Simulation summary

Formula  Space group  Case  Method  Remark  Result  measured
MoAl  Cmmm  ε = +4.5% along [100], all other strain components zero  r2SCAN  -  electronic density of states near the Fermi level (within about 0.2 eV) 0.607 states/eV per atom; uniaxial stress σ (positive in tension) 11.33 GPa  -
Ta$_{7}$NbC$_{2}$N$_{2}$  Pm  -  r2SCAN  -  atomic volume 13.6 Å^3/atom  -
Sn$_{2}$SSe  -  isolated sheet  PBE0@PBE  -  theoretical energy gap 1.89 eV  -
beta-quartz silicon dioxide  -  -  RPBE  -  E$_{form}$ -2.47 eV per atom  SiO2 (P3121): formation enthalpy = -3.147 eV/atom (298 K, Kubaschewski thermochemical tables)
Ti2ZrSnO8  I-4  +2.4% uniaxial strain along [001]  PET-OMAD-S+D3(BJ) (machine-learned potential)  -  atomic volume 10.6 Å^3/atom  -
Ca$_{2}$In$_{2}$O$_{5}$  C2/c  -  PBE  -  directionally averaged hole effective mass (harmonic mean) 0.704 mₑ  -
TaIrCoAl  P4mm  -  LDA  -  electronic density of states near the Fermi level (within about 0.2 eV) 0.591 states/eV per atom; mean carrier speed at the Fermi energy 4.653 10⁵ m/s  -
SnGe$_{3}$Si$_{8}$  P3m1  -2.4% isotropic strain within the (0001) plane  MACE-MPA-0 (machine-learned potential)  -  atomic volume 21.5 Å^3/atom  -
Ti8CN3  C222  +2% biaxial strain in the (001) plane  GFN1-xTB (tight binding)  -  strain energy E$_{s}$ 8.826 meV/atom; average of the two in-plane principal stresses (tension taken as positive) 5.202 GPa  -
GaAl$_{2}$N$_{3}$  P3m1  -  PBE  -  cell parameter a 3.158 Å; lattice constant c 15.31 Å; crystal density 4.162 g cm⁻³; avg. NN distance r$_{NN}$ 1.917 Å  -
GaAlNSb  R3m  -  r2SCAN+D3(BJ)  doubtful  mean carrier speed at the Fermi energy 5.192 10⁵ m/s  -
CrCoAs  P4/nmm  +1.5% biaxial strain in the (001) plane  LDA  -  electronic density of states near the Fermi level (within about 0.2 eV) 1.112 states/eV per atom; degree of spin polarisation around E$_{F}$ 58.87 %; maximum local spin moment 1.795 μB; strain energy E$_{s}$ 6.293 meV/atom; average of the two in-plane principal stresses (tension taken as positive) 5.292 GPa  -
SnSiC$_{2}$  R3m  -  r2SCAN  doubtful: it includes the strain energy of another functional's geometry  E$_{form}$ 0.34 eV per atom  -
cubic perovskite yttrium orthoaluminate  -  -  PBEsol  without LO-TO splitting  maximum zone-center phonon frequency (no LO-TO splitting) 806 cm-1  -
Pt$_{3}$Ni$_{2}$Ge$_{2}$Si$_{3}$  Cmmm  -  PBE+D3(BJ)  -  crystal density 10.65 g cm⁻³; avg. NN distance r$_{NN}$ 2.419 Å; cell parameter a 3.917 Å; b lattice parameter 27.53 Å; lattice constant c 2.696 Å; first-shell ⟨d⟩ at the Pt site 2.787 Å  -
Sc$_{2}$InGaO$_{6}$  P$\bar{3}$m1  -  r2SCAN  -  directionally averaged hole effective mass (harmonic mean) 0.775 mₑ  -
Mo2S3Te  P3m1  -  PET-OMat-S+D3(BJ) (machine-learned potential)  -  atomic volume 18.9 Å^3/atom  -
HfSeTe  -  isolated sheet, in-plane strain: +0.75%, biaxial  PW91  -  theoretical energy gap 0.00 eV  -
InGa$_{2}$AlO$_{6}$  R3  -  SevenNet-l3i5 (machine-learned potential)  -  wavenumber of the lowest-lying optical phonon at the Brillouin zone centre (negative if imaginary) 141.8 cm-1  -
ZrTi$_{9}$Ge$_{6}$  Amm2  -1.6% isotropic strain within the (010) plane  PBEsol  -  electronic density of states near the Fermi level (within about 0.4 eV) 0.687 states/eV per atom; strain energy E$_{s}$ 8.407 meV/atom; average of the two in-plane principal stresses (tension taken as positive) -4.657 GPa  -
Y$_{2}$ScInN$_{4}$  I$\bar{4}$m2  -  PBEsol  -  E$_{form}$ -1.59 eV per atom  -
SnSi5C6  C2  at 5 GPa  PBEsol  -  m$_{e}$* 0.29 mₑ  -
zinc-blende indium(III) arsenide  -  P = 4 GPa  PBEsol0  -  theoretical min. direct gap 0.916 eV  InAs (zinc blende, F-43m) at ambient pressure: band gap = 0.36 eV
perovskite KNiF3  Pm-3m  +1.6% biaxial strain in the (001) plane  CHGNet 0.3.0+D3(BJ) (machine-learned potential)  -  wavenumber of the lowest-lying optical phonon at the Brillouin zone centre (negative if imaginary) 96.49 cm-1  -